Calculated properties

| crystal | symmetry | system | expt. | theory | result |
|---|---|---|---|---|---|
| MgCdTe2 | P-4m2 | under uniaxial strain of -1.2% in the [001] direction | - | PBE+D3(BJ) | lowest zone-center optical phonon frequency (negative if imaginary) 37.02 cm⁻¹ |
| InGaSb2 | P3m1 | -2% uniaxial strain along [11-20] | - | PET-OMAD-S (machine-learned potential) | lowest zone-center optical phonon frequency (negative if imaginary) 32.67 cm⁻¹ |
| Cs3BrI2 | P4/mmm | - | - | PET-OMAD-S (machine-learned potential) | lowest zone-center optical phonon frequency (negative if imaginary) 26.34 cm⁻¹ |
| TlAlH4 | P4/mmm | - | - | SevenNet-l3i5 (machine-learned potential) | lowest zone-center optical phonon frequency (negative if imaginary) 49.87 cm⁻¹ |
| ZrSSe | - | isolated sheet | - | DFT-PBE | lowest zone-center optical phonon frequency (negative if imaginary) 107.8 cm⁻¹ |
| w-boron nitride | - | -1.5% isotropic strain within the (0001) plane | unstrained BN (F-43m): electronic permittivity 4.5 | DFT-PBEsol | lowest zone-center optical phonon frequency (negative if imaginary) 472.2 cm⁻¹; mean electronic dielectric constant ε∞ 4.561 |
| Ti2AlCu | P4mm | - | - | DFT-PBEsol | lowest zone-center optical phonon frequency (negative if imaginary) 154.9 cm⁻¹ |
| C54 NbSi2 | Fddd | - | - | DFT-PBE | lowest zone-center optical phonon frequency (negative if imaginary) 189.4 cm⁻¹ |
| SnAl2 | P-3m1 | - | - | DFT-PBEsol | lowest zone-center optical phonon frequency (negative if imaginary) 46.26 cm⁻¹ |
| PtS2 | - | sheet, on the lattice of PtSe2 | - | DFT-PBEsol | lowest zone-center optical phonon frequency (negative if imaginary) 279.3 cm⁻¹ |
| RuSi2 | Fm-3m | fixed CoSi2 cell | - | MACE-MPA-0 (machine-learned potential) | lowest zone-center optical phonon frequency (negative if imaginary) 357.7 cm⁻¹ |
| ZrGeTe | P4/nmm | uniaxially strained by +2.4% along [001], zero transverse strain | - | r2SCAN+rVV10 | lowest zone-center optical phonon frequency (negative if imaginary) 85.89 cm⁻¹ |